Crystal, Symmetry, Case, Functional, Ionization potential [eV], measured
monoclinic tungsten trioxide, "P2_1/c, No. 14", (100)-oriented surface, r²SCAN+U, 8.11, -
monoclinic MgAu2O4, "C2/c, No. 15", (010)-oriented surface, r²SCAN, 7.34, -
monoclinic MgPtO3, "C2/m, No. 12", (001)-oriented surface, r²SCAN, 4.29, -
cubic Ga4Si3P4N12, "P-43n, No. 218", (110)-oriented surface, r²SCAN, 5.59, -
monoclinic KLaP2Se6, "P2_1/c, No. 14", (100)-oriented surface, r²SCAN+rVV10, 5.43, -
trigonal Sr3LaAgMn2O9, "P321, No. 150", (10-10)-oriented surface, r²SCAN, 5.16, -
orthorhombic SnBrF, "Pna2_1, No. 33", (010)-oriented surface, r²SCAN, 6.59, -
CoScTe, F-43m, "(110) surface, no spin", GGA-PBEsol, 3.62, -
rhombohedral GeSi3, "R-3m, No. 166", (10-14)-oriented surface, r²SCAN, 4.92, -
SnONH, P21/m, (001) surface, r²SCAN+rVV10, 5.68, -
Ge2B2O7, C2/m, (100) surface, r²SCAN, 8.48, -
monoclinic CsTlZnSiTe4, "C2/c, No. 15", (001)-oriented surface, r²SCAN, 4.57, -
tetragonal TlPb4LaSe6, "I4_1/amd, No. 141", (100)-oriented surface, r²SCAN+rVV10, 4.33, -
orthorhombic GdTiO3, -, (100)-oriented surface, r²SCAN, 3.11, -
tetragonal IrTaO4, "P-42_1m, No. 113", (110)-oriented surface, r²SCAN, 5.79, -
orthorhombic germanium selenide, -, (100)-oriented surface, r²SCAN+D4, 5.01, "ionisation energy = 5.12 eV (orthorhombic layered, (100) face, UPS)"
orthorhombic lanthanum oxycarbonate, "Cmcm, No. 63", (110)-oriented surface, r²SCAN, 6.05, -
tetragonal NaZnP, "P4/nmm, No. 129", (001)-oriented surface, r²SCAN, 2.40, -
monoclinic LiNbO2F2, "P2_1, No. 4", (100)-oriented surface, r²SCAN, 6.02, -
monoclinic vanadium dioxide, "P2_1/c, No. 14", (11-1)-oriented surface, r²SCAN, 5.55, -
monoclinic Cs5RbIn2Bi2As2, "C2, No. 5", (001)-oriented surface, r²SCAN+rVV10, 2.20, -
triclinic CsBr2Cl5, "P-1, No. 2", (010)-oriented surface, r²SCAN+rVV10, 7.16, -
orthorhombic WONI, "Pnma, No. 62", (010)-oriented surface, r²SCAN+rVV10, 6.11, -
orthorhombic NaZnMoO4(OH), "Pnma, No. 62", (100)-oriented surface, r²SCAN+rVV10, 6.90, -
orthorhombic BC2P, "Pna2_1, No. 33", (120)-oriented surface, r²SCAN, 5.61, -
monoclinic AgZn2AuO4, "C2/m, No. 12", (100)-oriented surface, r²SCAN, 5.11, -
monoclinic Bi2Sn3Te6, "C2/m, No. 12", (10-1)-oriented surface, r²SCAN+rVV10, 4.64, -
SrNiO3, C2/m, "(100) surface, no spin", r²SCAN+U+rVV10, 4.73, -
rhombohedral CaGe(BO3)2, "R-3, No. 148", (10-14)-oriented surface, r²SCAN, 6.93, -
cubic Ni7O8, "Fm-3m, No. 225", (211)-oriented surface, r²SCAN, 5.13, -
BiNbO4, C2/c, (110) surface, r²SCAN, 6.11, -
tetragonal Sb12SiO20, "I-4, No. 82", (110)-oriented surface, r²SCAN, 5.45, -